Vac_W× in Mo1 S4 W1 [R3m] (24-atom cell) was studied in PBE+D3(BJ), where its avg. 1NN radial relaxation around the defect (+ outward, − inward) equals -0.001 Å and its max. displacement of host atoms equals 0.080 Å. The (010) surface of Pb5S4Se [Immm] (11.9 Å film) was studied in revTPSS, where its ionization potential (IP) equals 4.38 eV. Al2 As3 Ga2 Sb1 [Fmm2] was studied in DFT-PBE, where its formation energy per atom equals -0.34 eV/atom. Sr1 Zn5 [P6/mmm] was studied in PET-OMAD-S (machine-learned potential), where its mean atomic volume equals 17.8 A^3/atom. In the lab, Sr1 Zn5 (Pnma) shows a volume of 19.59 Å³/atom (diffraction). Al1 Mo1 Ti2 [Fm-3m] was studied in EAM (force field), where its mean atomic volume equals 17.5 A^3/atom. An ultrathin sheet of Bi1 I6 Sb1 [R3] (1 layer) was studied in PBE+D3(BJ), where its cleavage energy equals 0.21 J m⁻². Within DFT-PBEsol, Mg2GeSiN4 [Pc] is found to have a Hill shear modulus of 93.67 GPa, an E_Hill of 237.0 GPa and a Hill-averaged Poisson ratio of 0.265. The (010) surface plane of Ge2 S1 Te1 [Cm] (9.9 Å film) was studied in HSE06@PBE, where its ionization potential (IP) equals 4.91 eV. Ge1 Si1 [Cc] was studied in vdW-DF-cx, where its computed widest DOS gap near the Fermi level EF equals 0.247 eV and its computed energy gap between occupied and unoccupied states equals 0.247 eV. When Si0.5Ge0.5 (alloy, amorphous) is measured, the optical gap is 1.43 eV (film, hydrogenated a-Si,Ge:H, about 50 at.% Ge, magnetron sputtered, Tauc plot). Within revPBE+D3(BJ), K1 Sb1 Zn1 [P-6m2] is found to have a computed VBM–CBM gap of 0.61 eV. A (010) film of ScInN2 (about 8 Å thick ({110} on the underlying cubic axes)) was studied in DFT-HSE06, where its electron affinity (EA) equals 3.92 eV. Within DFT-PBEsol, O6 Sn1 Sr2 Ti1 [I4/m] is found to have a computed widest DOS gap near the Fermi level EF of 2.758 eV and a computed energy gap between occupied and unoccupied states of 2.758 eV.